First-principles data

| Crystal | Symmetry | System | Method | Result | expt. |
|---|---|---|---|---|---|
| tetragonal LiCuO | I4/mmm, tetragonal | - | GGA-PBEsol | a-axis lattice constant 8.353 Å; unit-cell parameter c 3.836 Å; density ρ 4.293 g/cm^3; average distance from each atom to its closest neighbor 1.869 Å; mean nearest-neighbour (NN) distance of lithium for a coordination number of 4 1.986 Å | a = 8.514, c = 3.809 Å (diffraction) |
| ZrMoS4 | P-6m2 | P substituting for S (next to 3 Mo), 1 in 16 | r²SCAN+D3(BJ) | a-axis lattice constant 3.377 Å; unit-cell parameter c 12.12 Å; average bond length at the dopant site (3 nearest neighbors) 2.440 Å; relative change in volume per atom -0.399 % | - |
| cubic Cs2SeBr6 | Fm-3m, cubic | - | GGA-PBEsol | formation enthalpy -1.14 eV per atom | - |
| tetragonal Cu2As | P4/nmm, tetragonal | - | GGA-PBEsol | DOS near EF (about ±0.4 eV) 0.323 states/eV per atom | - |